First-principles data

HSE06@PBE run on Sr₃MgNb₂O₉ (strontium magnesium niobium oxide) (space group P3̄m1), fixed Ba₃MgNb₂O₉ cell finished: calculated smallest direct gap = 4.779 eV
HSE06 run on ordered Ge₀.₅Si₀.₅O₂ (space group Cmmm), fixed SnSiO₄ cell finished: calculated smallest direct gap = 2.554 eV
PBEsol run on La₂ScAl₃O₉ (lanthanum scandium aluminum oxide) (space group Cmmm), at 2 GPa finished: calculated smallest direct gap = 2.489 eV
PBE run on LaSi₂NbO₈ (space group I4̄m2), (100) in-plane biaxial strain of +2.4% finished: calculated smallest direct gap = 2.153 eV
PBE run on HfGe₃O₈ (space group Immm), fixed HfTi₃O₈ cell finished: calculated smallest direct gap = 0.909 eV
HSE03 run on ScCu₂GaO₄ (scandium copper gallium oxide) (space group P3̄m1) finished: calculated smallest direct gap = 3.579 eV
HSE06@PBE run on baddeleyite-type HfO₂, uniaxially strained by -1% along [010] finished: calculated smallest direct gap = 5.919 eV [measured: unstrained HfO2 (monoclinic, P21/c): smallest direct gap = 5.61 eV (powder, 300 K, diffuse reflectance)]
LDA run on Sc2InGaO6 (space group P-3m1) finished: calculated smallest direct gap = 2.285 eV